Simulation summary

Calculations on Sc2MnAuC [P4/mmm] (at 4 GPa) with HSE (remark: not the ground state; without LO-TO splitting) yield a highest phonon wavenumber at q = 0 (without LO–TO splitting) of 674 cm-1. In the lab, SnS2 (P-3m1) shows a highest zone-centre phonon of 339 cm⁻¹ (single crystal, room-temperature far-infrared reflectivity). Calculations on 2H-tin(IV) sulfide with PET-OMAD-S+D3(BJ) (machine-learned potential) (remark: doubtful: it relaxed to a cell whose proportions differ from the given one's by over 8%; without LO-TO splitting) yield a highest phonon wavenumber at q = 0 (without LO–TO splitting) of 334 cm-1. With GGA-PBEsol, we obtain for MgHg2ZnSe4 [R3m] (+2.4% uniaxial strain along [0001]) (remark: without LO-TO splitting) a highest phonon wavenumber at q = 0 (without LO–TO splitting) of 283 cm-1. Calculations on Cd3ZnSe3Te [Pm] (-2.4% biaxial strain in the (010) plane, other dimensions held) with Stillinger-Weber (force field) (remark: without LO-TO splitting) yield a highest phonon wavenumber at q = 0 (without LO–TO splitting) of 315 cm-1. Calculations on AgBiF4 [I41/amd] with r²SCAN (remark: without LO-TO splitting) yield a highest phonon wavenumber at q = 0 (without LO–TO splitting) of 418 cm-1. With HSE, we obtain for orthorhombic MgIr₃ [Imm2] (remark: without LO-TO splitting) a highest phonon wavenumber at q = 0 (without LO–TO splitting) of 345 cm-1. With rVV10, we obtain for N2SeS2O2 [C2/c] (remark: without LO-TO splitting) a highest phonon wavenumber at q = 0 (without LO–TO splitting) of 1119 cm-1. With GGA-PBEsol, we obtain for MgBi4O8 [P-1] (+2% biaxial strain in the (001) plane, other dimensions held) (remark: without LO-TO splitting) a highest phonon wavenumber at q = 0 (without LO–TO splitting) of 514 cm-1. With MACE-MPA-0 (machine-learned potential), we obtain for tetragonal PtV₂Si₂ [P4/mbm] (remark: without LO-TO splitting) a highest phonon wavenumber at q = 0 (without LO–TO splitting) of 405 cm-1. As measured, unstrained Sb (rhombohedral beta-phase (grey arsenic type), R-3m) has a highest zone-centre phonon of 149.2 cm⁻¹ (Raman spectroscopy). Calculations on rhombohedral Sb [R-3m] (+1.5% biaxial strain in the (10-10) plane) with GGA-PBEsol (remark: without LO-TO splitting) yield a highest phonon wavenumber at q = 0 (without LO–TO splitting) of 143 cm-1. With r²SCAN, we obtain for triclinic ordered InAl₀.₅Ga₀.₅BN₃ [P1] (remark: without LO-TO splitting) a highest phonon wavenumber at q = 0 (without LO–TO splitting) of 1285 cm-1. In the lab, AlN (F-43m) shows a highest zone-centre phonon of 646 cm⁻¹ (film, infrared spectroscopic ellipsometry). Calculations on cubic aluminum nitride (AlN) [F4̄3m] (+3.6% shear strain between [001] and [110]) with HSE (remark: without LO-TO splitting) yield a highest phonon wavenumber at q = 0 (without LO–TO splitting) of 678 cm-1. With PET-OMAD-S (machine-learned potential), we obtain for TiZnRhGa [I-4m2] (remark: without LO-TO splitting) a highest phonon wavenumber at q = 0 (without LO–TO splitting) of 251 cm-1. With GGA-PBEsol, we obtain for RuB [P-6m2] (+3.6% biaxial strain in the (11-20) plane, other dimensions held) (remark: without LO-TO splitting) a highest phonon wavenumber at q = 0 (without LO–TO splitting) of 487 cm-1. With GGA-PBEsol, we obtain for cubic BaMoO₃ (-0.5% uniaxial strain along [001]) (remark: without LO-TO splitting) a highest phonon wavenumber at q = 0 (without LO–TO splitting) of 573 cm-1. With PET-OMat-S (machine-learned potential), we obtain for hexagonal MgScZn [P6̄2m] (remark: without LO-TO splitting) a highest phonon wavenumber at q = 0 (without LO–TO splitting) of 273 cm-1.